DFT results

## Ti (space group Im-3m)
PBE results
cell volume per atom: 17.2 Å^3/atom
lab value: volume = 17.68 Å³/atom (298 K, diffraction)

## Ti₂CaBaO₆ (space group I4mm, no. 107)
MACE-MPA-0+D3(BJ) (machine-learned potential) results
remark: doubtful: it relaxed to a cell whose proportions differ from the given one's by over 8%
cell volume per atom: 12.5 Å^3/atom

## Nb₂CN (space group Pm, no. 6), -3% biaxial strain in the (100) plane
CHGNet 0.3.0 (machine-learned potential) results
cell volume per atom: 11.1 Å^3/atom

## Al2PAs (space group R3m), +2.4% biaxial strain in the (0001) plane
PBE results
cell volume per atom: 23.0 Å^3/atom

## Zr₃S₄ (space group Cmmm, no. 65), +3% biaxial strain in the (100) plane
PET-OMat-S (machine-learned potential) results
cell volume per atom: 20.3 Å^3/atom

## ZrSiO₄ (space group P2, no. 3)
SevenNet-0+D3(BJ) (machine-learned potential) results
cell volume per atom: 17.0 Å^3/atom
lab value: ZrSiO4 (I41/amd): volume = 10.86 Å³/atom (diffraction)

## MoWCd₂O₈ (space group P2, no. 3), -2.4% uniaxial strain along [001]
PBEsol results
cell volume per atom: 12.3 Å^3/atom

## WAs₂ (space group I4/mmm, no. 139)
PBEsol results
cell volume per atom: 17.7 Å^3/atom

## rhombohedral Bi₂Se₃ (space group R3̄m, no. 166), at 6 GPa
optB88-vdW results
cell volume per atom: 26.4 Å^3/atom
lab value: Bi2Se3 (R-3m) at ambient pressure: volume = 28.38 Å³/atom (diffraction)

## MgSiN₂ (space group P6̄m2, no. 187)
LDA results
cell volume per atom: 12.7 Å^3/atom

## rock-salt AlSb
LDA results
cell volume per atom: 22.6 Å^3/atom
lab value: AlSb (F-43m): volume = 28.86 Å³/atom (diffraction)

## Ni₃PtGe₄ (space group Pm, no. 6), +4.5% biaxial strain in the (001) plane
PET-OMat-S (machine-learned potential) results
cell volume per atom: 15.0 Å^3/atom